First-principles data

Crystal, Space group, System, observed, Theory, Cell volume per atom [Å³/atom]
Ca2H3Br, No. 194, -, -, r2SCAN, 15.0
ThCo3, No. 12, -, -, r2SCAN, 15.3
CsPaO3, Cmmm, -, -, r2SCAN+rVV10, 18.4
La2Th3N5, No. 139, -, -, r2SCAN+rVV10, 17.6
LiCaHfPd, No. 129, -, -, PBEsol, 22.1
Cd3(OH)6·2H2O, No. 12, -, -, r2SCAN+D4, 9.0
ReRh2Ir, No. 139, -, -, r2SCAN, 14.0
PbZn26OS26, P1, -, -, r2SCAN, 19.6
Al2B3, No. 166, -, -, r2SCAN, 9.3
Ba2RhIr3, No. 53, -, -, r2SCAN, 20.4
CaPb2UO6, P21/c, -, -, r2SCAN, 15.7
W2CO2, No. 156, -, -, r2SCAN, 11.4
SrRuSi, No. 129, spin-restricted, -, PBE, 25.0
UAl3Si, No. 65, -, -, r2SCAN, 18.0
CaCuN, No. 123, -, -, r2SCAN, 15.3
Li2TiF6, P-31m, -, Li2TiF6 (P42/mnm): volume = 10.64 Å³/atom (diffraction), r2SCAN+rVV10, 9.9